Simulation summary

## C16H16I2O14Zn2 [C2, #5]
r²SCAN+rVV10 results
gap slope with pressure: -101 meV/GPa
calculated gap slope with log volume: 1.76 eV
calculated least direct gap slope with log volume: 1.54 eV
hydrostatic bulk modulus: 17.4 GPa

## VO2 (vanadium oxide) [C2/c, #15]
r²SCAN+U results
gap slope with pressure: -19.1 meV/GPa
calculated gap slope with log volume: 1.83 eV
calculated least direct gap slope with log volume: 2.79 eV
log moment slope with log volume: 0.09
hydrostatic bulk modulus: 95.7 GPa
experiment: VO2 (monoclinic M1, P21/c): bulk modulus 194 GPa (single crystal, 300 K, single-crystal XRD equation of state)

## Ag2PO4 [P-1]
DFT-r2SCAN results
gap slope with pressure: 1.8 meV/GPa
calculated gap slope with log volume: -0.09 eV
calculated least direct gap slope with log volume: -0.32 eV
log moment slope with log volume: 0.50
hydrostatic bulk modulus: 51.5 GPa

## Cs3InO3 (cesium indium oxide) [P21/c, #14]
r²SCAN+rVV10 results
gap slope with pressure: 111 meV/GPa
calculated gap slope with log volume: -3.86 eV
calculated least direct gap slope with log volume: -3.91 eV
hydrostatic bulk modulus: 34.6 GPa